{"compound": "K2NiF4-type La₂NiO₄", "system": "uniaxially strained by +1.5% along [001]", "method": "LDA+U", "remark": "not the ground state", "largest local spin magnetic moment μ_spin [Bohr magnetons]": 1.774, "experiment": "unstrained La2NiO4 (phase not stated): ordered moment = 1.68 μB (for Ni, neutron diffraction)"}
{"compound": "Ba₄IrO₆", "space_group": "R-3c, #167", "method": "HSEsol", "largest local spin magnetic moment μ_spin [Bohr magnetons]": 0.683}
{"compound": "Sr₂CoZnO₂S₂", "space_group": "P3m1, #156", "method": "PBE0", "largest local spin magnetic moment μ_spin [Bohr magnetons]": 2.594}
{"compound": "rhombohedral BiFeO3", "space_group": "R3c", "system": "+3.6% shear strain between [1-100] and [11-20]", "method": "r2SCAN+rVV10", "largest local spin magnetic moment μ_spin [Bohr magnetons]": 3.878, "experiment": "unstrained BiFeO3 (rhombohedrally distorted perovskite, R3c): ordered moment = 4.11 μB (single crystal, for Fe)"}
{"compound": "Sr₂UCoO₆", "space_group": "Fm-3m, #225", "method": "PBEsol+U", "largest local spin magnetic moment μ_spin [Bohr magnetons]": 2.474}
{"compound": "MgFeSn", "space_group": "P4/nmm, #129", "system": "↑↓↑↓ spin order", "method": "PBEsol+SOC", "largest local spin magnetic moment μ_spin [Bohr magnetons]": 2.089, "maximum absolute local orbital moment [Bohr magnetons]": 0.127, "ΔE vs. the FM-start solution [meV per Fe atom]": 79.12}
{"compound": "MnAs₂O₆", "space_group": "P-31m, #162", "method": "LDA", "largest local spin magnetic moment μ_spin [Bohr magnetons]": 4.540}
{"compound": "MnGe₄Se₅", "space_group": "I4, #79", "method": "N12", "remark": "not the ground state", "largest local spin magnetic moment μ_spin [Bohr magnetons]": 4.091}
{"compound": "FeZn₆", "space_group": "Fm-3m, #225", "system": "+2% biaxial strain parallel to (111)", "method": "GGA-PBEsol", "remark": "doubtful", "largest local spin magnetic moment μ_spin [Bohr magnetons]": 1.359}
{"compound": "CaFeTeO₆", "space_group": "P312, #149", "system": "120° magnetic spiral", "method": "HSE", "largest local spin magnetic moment μ_spin [Bohr magnetons]": 1.964}
{"compound": "U₃ReO₁₂", "space_group": "Im-3m, #229", "method": "TM", "largest local spin magnetic moment μ_spin [Bohr magnetons]": 0.327}
{"compound": "HgMn2GeO6", "space_group": "R3", "method": "OFR2", "largest local spin magnetic moment μ_spin [Bohr magnetons]": 4.360}
{"compound": "wolframite-type MnMoO₄", "space_group": "P2/c, #13", "system": "-0.75% biaxial strain parallel to (001)", "method": "GGA-PBEsol", "largest local spin magnetic moment μ_spin [Bohr magnetons]": 4.115, "E(ε) − E(0) [meV per atom]": 0.915, "average in-plane stress (tensile positive) [GPa]": -1.486}
{"compound": "Ca2Co2CuO5", "space_group": "Amm2", "method": "r²SCAN", "largest local spin magnetic moment μ_spin [Bohr magnetons]": 2.332}
{"compound": "Cs₂CrF₄", "space_group": "I4/mmm, #139", "method": "r2SCAN+rVV10", "remark": "not the ground state", "largest local spin magnetic moment μ_spin [Bohr magnetons]": 3.293}
{"compound": "RbErS2", "space_group": "P63/mmc", "method": "GGA-PBEsol", "largest local spin magnetic moment μ_spin [Bohr magnetons]": 2.784}
{"compound": "Cs₂NaMnH₆", "space_group": "P-3m1, #164", "system": "-1.5% biaxial strain parallel to (0001)", "method": "GGA-PBEsol", "largest local spin magnetic moment μ_spin [Bohr magnetons]": 2.074, "E_MAE (easy axis > 0) [meV per atom]": -0.058, "uniaxial magnetocrystalline anisotropy constant Ku (positive for easy axis) [MJ/m³]": -0.521, "orbital moment of the most magnetic element [Bohr magnetons]": -0.016, "E(ε) − E(0) [meV per atom]": 1.176, "average in-plane stress (tensile positive) [GPa]": -0.562}
{"compound": "Cs₂MnF₆", "space_group": "P-3m1, #164", "method": "mBEEF", "largest local spin magnetic moment μ_spin [Bohr magnetons]": 2.776}
{"compound": "Cs2MnCl4", "space_group": "I4/mmm", "method": "LDA+U", "remark": "not the ground state", "largest local spin magnetic moment μ_spin [Bohr magnetons]": 4.598, "experiment": "ordered moment = 4.9 μB (α (low-temperature, K2NiF4 type), for Mn, 4.2 K, neutron diffraction)"}
{"compound": "AsNi₂GaO₆", "space_group": "R3, #146", "method": "vdW-DF-cx+U", "largest local spin magnetic moment μ_spin [Bohr magnetons]": 1.775}
{"compound": "C₁₄H₁₆Cu₂N₈S₄", "space_group": "P-1, #2", "method": "r2SCAN+rVV10", "largest local spin magnetic moment μ_spin [Bohr magnetons]": 0.510}
{"compound": "BaCu₃O₄", "space_group": "Cmmm, #65", "method": "r2SCAN-L", "remark": "doubtful", "largest local spin magnetic moment μ_spin [Bohr magnetons]": 0.476}
{"compound": "Cs₄CrS₄", "space_group": "I-42m, #121", "method": "MS2", "largest local spin magnetic moment μ_spin [Bohr magnetons]": 1.763}
{"compound": "Na₂AuCoO₄", "space_group": "Pm, #6", "system": "(100) plane strained biaxially by +2%, remaining dimensions unchanged", "method": "GGA-PBEsol", "largest local spin magnetic moment μ_spin [Bohr magnetons]": 1.499, "E(ε) − E(0) [meV per atom]": 2.821, "average in-plane stress (tensile positive) [GPa]": 1.833}
{"compound": "Mn₂GeCl₆", "space_group": "C2/m, #12", "system": "90° magnetic spiral", "method": "CAM-B3LYP", "largest local spin magnetic moment μ_spin [Bohr magnetons]": 4.528}
{"compound": "MnNiGe", "space_group": "P6₃/mmc, #194", "system": "parallel spins", "method": "WC", "largest local spin magnetic moment μ_spin [Bohr magnetons]": 2.777}
{"compound": "Sc₂CoVO₆", "space_group": "R3, #146", "method": "r²SCAN", "largest local spin magnetic moment μ_spin [Bohr magnetons]": 2.541}
{"compound": "double perovskite La₂FeCoO₆", "space_group": "R-3, #148", "system": "-2.25% uniaxial deformation along [0001], cell otherwise fixed", "method": "BLYP", "largest local spin magnetic moment μ_spin [Bohr magnetons]": 3.524}
{"compound": "FeIn₂SnO₆", "space_group": "R-3, #148", "system": "AFM, alternating (10-10) planes", "method": "r²SCAN", "largest local spin magnetic moment μ_spin [Bohr magnetons]": 3.606}
{"compound": "FeBr₃", "space_group": "R-3, #148", "system": "1 GPa", "method": "LDA+U", "largest local spin magnetic moment μ_spin [Bohr magnetons]": 3.870, "experiment": "FeBr3 (R-3) at ambient pressure: ordered moment = 4.9 μB (single crystal, for Fe, 4.8 K, single-crystal neutron diffraction)"}
{"compound": "Cs₂MnCl₅Br", "space_group": "I4mm, #107", "system": "++− spin pattern", "method": "r²SCAN", "largest local spin magnetic moment μ_spin [Bohr magnetons]": 3.034, "energy relative to the solution from a ferromagnetic initial guess [meV per Mn atom]": -1.662}
{"compound": "FeCl₂F₆", "space_group": "R-3, #148", "method": "optB88-vdW+SOC", "largest local spin magnetic moment μ_spin [Bohr magnetons]": 2.216, "maximum absolute local orbital moment [Bohr magnetons]": 0.100}